First-principles data

Within HSE06+D3, Zn2ZrTiN4 in Pm is found to have an average volume per atom of 11 A^3/atom.

Within the study of doping limits (r2SCAN, against HSE06's band edges), CsYMgSe3 in Cmcm is found to have a p-type dopability limit above the valence band edge of 0.16 eV and an n-type Fermi-level limit below E_C of 0.09 eV.

barium titanate in Amm2 was studied in HSE, where its computed band gap E_g equals 3.6 eV. In the lab, BaTiO3 (tetragonal, P4mm) shows a band gap of 3.3 eV.

Hg in a 4 nm thick Ga22In14N36 layer was studied in drift-diffusion with HSE06 capture coefficients and radiative matrix elements, where its log10 internal QE at 10 A/cm^2 drive equals 1.88 %.

Within HSE, ThTeF2 in P4/nmm is found to have a computed lowest direct bandgap of 2.64 eV.

Within r²SCAN, YPt2Sn in P63/mmc is found to have a crystal density of 12.31 g/cm^3, a decomposition energy ΔE_d (compound minus competing phases) of -36 meV per atom, a cohesive energy E_c of 5.77 eV per atom and a DOS(E_F) of 0.44 per eV per atom.

Within r²SCAN, ZnAl in P4/mmm is found to have an average volume per atom of 15 A^3/atom.

GaAs doped to 10^19.3 cm⁻³ with carbon and heat-treated at 400 °C following growth at 500 °C in 10^−1 bar of hydrogen with the anion chemical potential a fraction 0.2 of the way from the anion-poor to the anion-rich limit was studied in VASP (PBEsol), where its log₁₀ of the free-hole density n_h in cm⁻³ equals 19.29, its decimal logarithm of the compensation charge density in cm⁻³ equals 16.95 and its thermodynamic supersaturation equals 1.46 eV.

α-lithium nitride was studied in r²SCAN, where its net magnetic moment μ equals 0.0 μB per atom.

tantalum arsenide in I41md was studied in r2SCAN+rVV10, where its net magnetic moment μ equals 0.0 μB per atom.

double perovskite Sr2CaTeO6 was studied in r²SCAN, where its net magnetic moment μ equals 0.0 μB per atom.

Within r²SCAN, LaNiSi2 in Cmcm is found to have a crystal density of 5.85 g/cm^3, a decomposition energy ΔE_d (compound minus competing phases) of -25 meV per atom, a cohesive energy E_c of 5.31 eV per atom and a DOS(E_F) of 0.41 per eV per atom.

Within r²SCAN, LaFeGe3 in I4mm is found to have a computed band gap E_g of 0.0 eV.

Within HSE, Rb2K2In2O3 in P-1 is found to have a computed band gap E_g of 1.3 eV.

WMo2O9 in P21/m was studied in HSE, where its computed lowest direct bandgap equals 3.39 eV.

yellow-phase cesium tin iodide in Pnma was studied in r2SCAN+rVV10, where its net magnetic moment μ equals 0.0 μB per atom.

Cs2Li3InS4 in Ibam was studied in r²SCAN, where its ΔH_f equals -1.4 eV per atom.

Within VASP (PBEsol with hybrid band edges), GaSb with 40% AlSb, doped with 10^18.6 cm⁻³ Ge, grown at 450 °C with anion share 0 and 10^−3 bar of hydrogen, annealed at 350 °C (remark: in holes, at the solubility limit) is found to have a log10 of the doping limit in cm⁻³ of 19.51.

Within HSE (32% exact exchange), the S dopant in Al38Ga10N48 under an applied strain of −1% is found to have a formation energy relative to the unstrained binary compounds of 21 meV per cation.

the (102) ThZnPN surface in P4/nmm was studied in r2SCAN+rVV10, where its IP from the functional used for the slab equals 4.17 eV and its electron affinity calculated with the slab's functional equals 3.63 eV.

Cs5GdO4 in P-1 was studied in r²SCAN, where its crystal density equals 5.25 g/cm^3, its decomposition energy ΔE_d (compound minus competing phases) equals 8 meV per atom and its cohesive energy E_c equals 3.67 eV per atom.

CaRh2As2 in I4/mmm was studied in GGA-PBE, where its ΔH_f equals -0.8 eV per atom.

Within GGA-PBEsol, strained GaInSb2 with ε = −1.2% is found to have a formation enthalpy from the binaries of 15.6 meV per atom.

400 °C-annealed CdTe with a ZnTe content of 50% and phosphorus doping of 10^19 cm⁻³ (growth conditions: 750 °C, anion share 0.15, 10^0 bar hydrogen) was studied in our DFT code (r2SCAN), where its log₁₀ of the free-hole density n_h in cm⁻³ equals 19.00, its acceptor level E_A equals 0.0472 eV, its decimal logarithm of the compensation charge density in cm⁻³ equals 14.5 and its thermodynamic supersaturation equals -0.382 eV.

Within r2SCAN+rVV10, low-pressure magnesium boron nitride is found to have an average volume per atom of 12 A^3/atom. As measured, it has a volume of 12.46 Å³/atom (diffraction).

Within the study of a defect in HSE06 (on r2SCAN+rVV10's structures), the H_i defect in LaNbO2F4 in P63/m is found to have an E_C − E_D of interstitial hydrogen (HSE06) of 0.46 eV and a distance of the deepest charge transition level from the closer band edge, calculated with HSE06 of 0.46 eV.

the (10-10) Hf3Nb2Ga3 surface in P63/mcm was studied in r²SCAN, where its vacuum work function equals 4.8 eV.

TiPtSi in Pnma was studied in r²SCAN, where its average volume per atom equals 15 A^3/atom.

Tl3TaTe2Se2 in Fmm2 was studied in HSE06+D3, where its average volume per atom equals 33 A^3/atom.

Within r²SCAN, ordered Hf0.5Zr0.5O in P321 is found to have an average volume per atom of 13 A^3/atom.

Within r²SCAN, Cs2Mg2(SO4)3 in P3 is found to have a net magnetic moment μ of 0.0 μB per atom.

Within our DFT code (r2SCAN, Freysoldt), Ge in Al36Ga12N48 is found to have an ε(+/−) depth of 0.0634 eV, a defect correlation energy U of -0.0264 eV and an E_opt of 1.68 eV.